DFT results

CoGe₄Ni₃ (space group Pm) by r2SCAN meta-GGA -> lattice constant a 5.292 Å, lattice constant b 3.395 Å, lattice constant c 5.857 Å
Sr3SiO5 (space group P4/ncc) by HSE06 hybrid DFT -> lattice constant a 7.036 Å, lattice constant c 10.74 Å; vs observed: a = 6.952, c = 10.76 Å (diffraction)
ordered Rb₀.₅Na₀.₅PbAs (space group Cm) by DFT (PBEsol) -> lattice constant a 7.359 Å, lattice constant b 4.263 Å, lattice constant c 11.96 Å, density 5.954 g/cm³, mean distance to the nearest neighbour 2.924 Å, mean distance from As to its 3 nearest neighbours 2.814 Å
Al₄As₅In₂P (space group Cm), Se_As (site 3 of 5), site fraction 1/15 by r2SCAN meta-GGA -> lattice constant a 13.61 Å, lattice constant b 4.071 Å, lattice constant c 11.56 Å, mean distance from the doped site to its 4 nearest neighbours 2.633 Å, change in volume per atom 0.133 %
ordered Ba₀.₂₅Sr₀.₇₅Au₂AlSn (space group I4mm) by r2SCAN meta-GGA (remark: doubtful: the k-mesh, or the interpolation on it, may be too coarse) -> lattice constant a 6.521 Å, lattice constant c 22.04 Å
PdRh2Se4 (space group Fd-3m), Ru substituting for Rh, 25% Ru by r2SCAN meta-GGA -> lattice constant a 10.39 Å, mean distance from the doped site to its 6 nearest neighbours 2.477 Å, change in volume per atom -0.145 %
half-Heusler AsHfRh by r2SCAN meta-GGA -> lattice constant a 6.045 Å
Bi₂OS₂ (space group Cmc2₁), Pb_Bi (3-fold site), site fraction 1/12 by r2SCAN meta-GGA -> lattice constant a 3.933 Å, lattice constant b 15.29 Å, lattice constant c 7.526 Å, mean distance from the doped site to its nearest neighbour 2.414 Å, change in volume per atom -0.409 %
ordered GaP₀.₂₅As₀.₅Sb₀.₂₅ (space group P4̄2m) by HSE06 hybrid DFT -> lattice constant a 5.746 Å, lattice constant c 5.742 Å
AgHf₅Sn₃ (space group P6₃/mcm), Y_Hf (7-fold site), site fraction 1/20 by r2SCAN meta-GGA -> lattice constant a 8.658 Å, lattice constant c 5.886 Å, mean distance from the doped site to its 7 nearest neighbours 3.022 Å, change in volume per atom 1.164 %
silver indium telluride (space group Pmn2₁) by r2SCAN meta-GGA -> lattice constant a 4.629 Å, lattice constant b 9.171 Å, lattice constant c 6.469 Å, density 5.779 g/cm³, mean distance to the nearest neighbour 2.763 Å, mean distance from Ag to its 4 nearest neighbours 2.787 Å; vs observed: AgInTe2 (chalcopyrite, I-42d): density 6.12 g/cm³ (X-ray)
LaO₈P₂Ti (space group C2), Cl_O (site 4 of 4), site fraction 1/32 by r2SCAN meta-GGA -> lattice constant a 8.124 Å, lattice constant b 5.319 Å, lattice constant c 7.337 Å, mean distance from the doped site to its nearest neighbour 2.020 Å, change in volume per atom 2.503 %
Ru₄Sn₆Y (space group I4̄2m), In_Sn (site 1 of 2), site fraction 1/18 by r2SCAN meta-GGA -> lattice constant a 6.880 Å, lattice constant c 9.776 Å, mean distance from the doped site to its 4 nearest neighbours 2.687 Å, change in volume per atom 0.155 %
Ba₈Bi₅Te (space group I4̄) by r2SCAN meta-GGA -> lattice constant a 10.66 Å, lattice constant c 10.65 Å
211 MAX phase AlCTa₂, Cd_Al, site fraction 1/8 by DFT (PBEsol) -> lattice constant a 3.075 Å, lattice constant c 13.96 Å, mean distance from the doped site to its 12 nearest neighbours 2.986 Å, change in volume per atom 0.938 %
BaHgS₄Sn (space group Ama2) by r2SCAN meta-GGA -> lattice constant a 10.95 Å, lattice constant b 10.93 Å, lattice constant c 6.694 Å